First-principles data

SnMg<sub>2</sub>SiN<sub>4</sub> (No. 6) | PBE | atomic volume: 12.6 Å³ per atom
Sr2PbO4-type SnCd<sub>2</sub>O<sub>4</sub>(010), 5.0 Å thick | PBE (remark: doubtful: it includes the strain energy of another functional's geometry) | surface energy per unit area: 0.86 J/m²
LiSi<sub>2</sub>N<sub>3</sub>(110) (No. 36), 9.1 Å thick | LDA | calculated VBM–CBM gap: 3.60 eV [experiment: bulk LiSi2N3 (Cmc21): optical gap = 6.4 eV (the energy of exciton creation, at an unstated temperature, by diffuse reflectance)]
HfO2 (P-3m1) | PBE+D3(BJ) | lattice parameter a: 3.227 angstrom | lattice parameter c: 4.635 angstrom
orthorhombic CoP(100), 7.5 Å thick | LDA (remark: doubtful: it includes the strain energy of another functional's geometry) | surface energy per unit area: 2.59 J/m²
SnGeSi<sub>4</sub>(010) (No. 44), 18.0 Å slab, dangling bonds saturated with H | LDA | ionization potential: 4.11 eV
β-GaN | PET-OMat-S (machine-learned potential) | highest Gamma-point phonon wavenumber of the calculated cell: 646.0 cm^-1
Al6N5P (P3m1), neutral Al vacancy (site 1 of 6), 36-atom cell | PBEsol | average outward displacement of the defect's nearest neighbors: 0.390 angstrom | maximum atomic displacement in the host lattice: 0.550 angstrom